Simulation summary

| formula | symmetry | system | lab value | method | remark | result |
|---|---|---|---|---|---|---|
| hexagonal DyLaNi8B2 | P6/mmm, no. 191 | - | - | DFT (PBE) | - | V/N 12.7 Å^3/atom |
| MoS2 | - | sheet, +1% biaxial strain in its plane | - | DFT (PBE) | - | energy relative to the unstrained structure 2.795 meV/atom; mean in-plane 2D stress (positive = tensile) 1.587 N/m |
| rhombohedral ordered Ge1.5Si1.5C | R3m, no. 160 | - | - | revPBE | - | mean density of states in a window of roughly ±0.2 eV centred on EF 0.156 states/eV per atom |
| tetragonal BaSc2ZrO6 | P4/mmm, no. 123 | - | - | DFT (PBEsol) | without LO-TO splitting | highest-frequency Γ mode without LO–TO splitting 824 cm-1 |
| Ba2ZrSnO6 | P4/mmm | +1% uniaxial strain along [100] | - | WC | - | direction-averaged hole mass mh (harmonic mean) 1.354 m0; energy relative to the unstrained structure 1.172 meV/atom; σ_uniaxial (tensile > 0) 2.539 GPa |
| monoclinic ordered TiSi0.75Ge0.25 | P2/m, no. 10 | uniaxial strain ε = -0.8% along [001] | - | DFT (PBEsol) | - | length of lattice vector a 4.300 Å; b-axis length 3.629 Å; c-axis length 7.480 Å; density ρ 4.967 g/cm³; avg. NN distance rNN 2.594 Å; smallest first-neighbour distance of germanium 2.639 Å |
| monoclinic TaPtS4 | P2/m, no. 10 | - | - | optB86b-vdW | - | mean density of states in a window of roughly ±0.2 eV centred on EF 0.559 states/eV per atom |
| rhombohedral ordered In1.5Al0.5O3 | R3, no. 146 | - | - | DFT (PBE) | - | density ρ 6.499 g/cm³; avg. NN distance rNN 2.015 Å; length of lattice vector a 5.388 Å; c-axis length 14.25 Å; average Al-site bond length (6 nearest neighbors) 1.967 Å |
| monoclinic NiCuSe2S2 | P2/m, no. 10 | uniaxial strain ε = +1% along [001] | - | DFT (PBEsol) | - | theoretical band gap 0.00 eV |
| tetragonal TiTaMo6 | P4/mmm, no. 123 | uniaxial strain ε = +1% along [100] | - | SCAN | - | mean density of states in a window of roughly ±0.2 eV centred on EF 0.546 states/eV per atom |
| trigonal Cd3Se2Te | P3m1, no. 156 | [1-100]–[11-20] shear strain: +2.4% | - | bond-order (force field) | - | energy relative to the unstrained structure 0.981 meV/atom; shear component of the stress tensor 0.443 GPa |
| tetragonal BeCaO2 | I-42d, no. 122 | - | - | DFT (PBEsol) | doubtful | CBM effective mass 2.83 m0 |
| trigonal ordered AlP0.5As0.5 | P3m1, no. 156 | - | - | DFT (PBEsol) | - | CBM effective mass 0.32 m0 |
| trigonal WMoS2Se2 | P3m1, no. 156 | under biaxial strain of +0.75% in the (0001) plane | - | PBE+D3(BJ) | - | V/N 18.7 Å^3/atom |
| beta-MnNi | - | - | - | DFT (PBE) | - | mean density of states in a window of roughly ±0.2 eV centred on EF 0.758 states/eV per atom; average band velocity magnitude at EF 3.590 10⁵ m/s; spin polarization ratio near the Fermi energy -57.98 %; Voigt–Reuss–Hill shear modulus 38.14 GPa; Hill-averaged Young's modulus 105.4 GPa; elastic stiffness coefficient c11 154.3 GPa |
| CuPbAl2S5 | P3m1 | - | - | rev-vdW-DF2 | - | E_form -0.75 eV per atom |
| cubic BaMoO3 | - | - | - | SCAN | - | mean density of states in a window of roughly ±0.2 eV centred on EF 0.384 states/eV per atom |
| orthorhombic Ni2AlAs | Pmn2_1, no. 31 | - | - | WC | - | mean density of states in a window of roughly ±0.2 eV centred on EF 0.318 states/eV per atom |
| trigonal NiAuPd2In2 | P3m1, no. 156 | - | - | DFT (PBEsol) | - | theoretical band gap 0.00 eV |
| CuCdSn2O4 | Amm2 | - | - | DFT (PBE) | - | E_form -0.88 eV per atom |
| tetragonal Co2Cu | I4/mmm, no. 139 | - | - | DFT (PBEsol) | doubtful | c-axis length 4.994 Å |
| monoclinic Al2W3 | C2/m, no. 12 | - | - | PET-OMat-S (machine-learned potential) | - | V/N 15.7 Å^3/atom |
| MnB2 | P6/mmm | -1.2% biaxial strain in the (11-20) plane | unstrained MnB2 (AlB2 type, P6/mmm): saturation moment per atom 0.0833 μB (bulk magnetic measurements) | AM05 | not the ground state | magnetization M 0.59 μB per atom |
| cubic spinel cadmium indium oxide | - | - | - | TPSS | - | theoretical min. direct gap 1.201 eV |
| hexagonal manganese(II) selenide | P6_3/mmc, no. 194 | +3.6% biaxial strain in (11-20), no Poisson relaxation | - | MACE-MPA-0 (machine-learned potential) | not the ground state | energy relative to the unstrained structure 20.70 meV/atom; mean in-plane normal stress in the tension-positive convention 4.312 GPa |
| zinc-blende aluminium phosphide | - | under biaxial strain of +0.75% in the (001) plane | unstrained AlP (zincblende, F-43m): smallest direct gap 3.63 eV (4 K, optical) | DFT (PBE) | - | theoretical min. direct gap 2.959 eV |
| tetragonal PbHfO2S | P4/mmm, no. 123 | - | - | DFT (PBE) | - | V/N 17.8 Å^3/atom |
| elemental silicon-II | - | under uniaxial strain of +4.5% in the [110] direction, other dimensions fixed | unstrained Si (diamond cubic, Fd-3m): highest zone-centre phonon 520 cm⁻¹ (single crystal, micro-Raman) | DFT (PBE) | without LO-TO splitting | highest-frequency Γ mode without LO–TO splitting 295 cm-1 |
| Ti2SnO6 | C222 | - | - | DFT (r2SCAN) | - | V/N 20.9 Å^3/atom |
| monoclinic YGa2AlN4 | Pm, no. 6 | under biaxial strain of -1.6% in the (001) plane | - | DFT (LDA) | - | length of lattice vector a 5.129 Å; b-axis length 3.225 Å; c-axis length 5.847 Å; density ρ 5.346 g/cm³; avg. NN distance rNN 1.920 Å; smallest first-neighbour distance of yttrium 2.112 Å |
| trigonal WMo3S7Te | P3m1, no. 156 | under biaxial strain of -1% in the (0001) plane | - | PBE+D3(BJ) | - | energy relative to the unstrained structure 3.445 meV/atom; mean in-plane normal stress in the tension-positive convention -2.873 GPa |
| NbSnO4 | Cmmm | - | - | SevenNet-0 (machine-learned potential) | - | V/N 12.5 Å^3/atom |